First-principles data

Calculations on monoclinic Rb2OsRuF12 (space group C2, No. 5) with SevenNet-0 (machine-learned potential) yield a volume of 21.7 Å³ per atom. With r²SCAN, we obtain for TaCo (space group Pm-3m) (remark: not the ground state) a volume of 14.5 Å³ per atom. With r²SCAN, we obtain for tetragonal TaNbMn2Ni4 (space group P4/mmm, No. 123) (+0.5% [001] uniaxial strain) a volume of 12.7 Å³ per atom. Calculations on NbPt3 (space group Pm-3m) with optB88-vdW yield a volume of 16.1 Å³ per atom. When NbPt3 (P21/m) is measured, the volume is 15.35 Å³/atom (diffraction). With r2SCAN+D3(BJ), we obtain for cubic Ne (space group Fm-3m, No. 225) (4.5 GPa) (remark: doubtful: two programs disagree under rVV10) a volume of 12.4 Å³ per atom. With GGA-PBEsol, we obtain for tetragonal Fe2TeS6 (space group P42/mnm, No. 136) (20 GPa) a volume of 15.3 Å³ per atom. With GGA-PBEsol, we obtain for tetragonal MgHf2Ni9 (space group P4/mmm, No. 123) (ε_biax = +1.6% in the (001) plane) a volume of 12.3 Å³ per atom. With PET-OMat-S (machine-learned potential), we obtain for orthorhombic ZrRuSi (space group Pnma, No. 62) a volume of 16.3 Å³ per atom. Experiment gives ZrRuSi (P-62m) a volume of 15.78 Å³/atom (diffraction). Calculations on triclinic C4H12I4N2 (space group P-1, No. 2) with r2SCAN+rVV10 yield a volume of 14.1 Å³ per atom. When C4H12I4N2 (P-1) is measured, the volume is 14.74 Å³/atom (295 K, diffraction). Calculations on cubic NbNi5 (space group F-43m, No. 216) with TM yield a volume of 11.5 Å³ per atom. With GGA-PBEsol, we obtain for LuNi5 (space group P6/mmm) a volume of 12.7 Å³ per atom. Experimentally, it has a volume of 13.39 Å³/atom (diffraction). With HSE, we obtain for CuPtAgAl (space group F-43m) a volume of 14.8 Å³ per atom. Calculations on triclinic SrLa2Al2Ge4 (space group P-1, No. 2) (ordered variant in C2/m) with r²SCAN yield a volume of 23.8 Å³ per atom. Calculations on orthorhombic Ba2GaSn2 (space group Cmc21, No. 36) with PET-MAD-S 1.6 (machine-learned potential) yield a volume of 36.8 Å³ per atom. With r²SCAN, we obtain for cubic Na3TeF (space group Pm-3m, No. 221) a volume of 20.2 Å³ per atom. Calculations on cubic Rb2HgF6 (space group Fm-3m, No. 225) (+1.6% [001] uniaxial strain) with GGA-PBEsol yield a volume of 18.0 Å³ per atom. Calculations on triclinic Ba4Ge2N4Br2ICl (space group P1, No. 1) with GGA-PBEsol yield a volume of 27.8 Å³ per atom. Calculations on cubic Ba2RuCdO6 (space group Fm-3m, No. 225) with GGA-PBEsol yield a volume of 14.0 Å³ per atom. With GGA-PBEsol, we obtain for Ca3ZnO (space group Pm-3m) (-1% biaxial strain in the (110) plane) a volume of 21.3 Å³ per atom. With MACE-MPA-0 (machine-learned potential), we obtain for rhombohedral NaAlAg2Cl6 (space group R3, No. 146) (6 GPa) (remark: doubtful) a volume of 20.3 Å³ per atom. With DFT-LDA, we obtain for Cl (space group Cmce) (at 1.5 GPa) (remark: doubtful: it relaxed to a cell whose proportions differ from the given one's by over 8%) a volume of 20.6 Å³ per atom. Measurements on Cl (Cmce) at ambient pressure find a volume of 28.35 Å³/atom (100 K, diffraction). With PET-OMAD-S (machine-learned potential), we obtain for Ni3AlZn2Ga (space group C2/m) (-0.8% biaxial strain in the (010) plane) a volume of 12.8 Å³ per atom. Calculations on ZrPo (space group P63/mmc) with DFT-LDA yield a volume of 25.0 Å³ per atom. In the lab, it shows a volume of 24.30 Å³/atom (diffraction). Calculations on GaBi (space group I4/m) with GGA-PBEsol yield a volume of 25.3 Å³ per atom.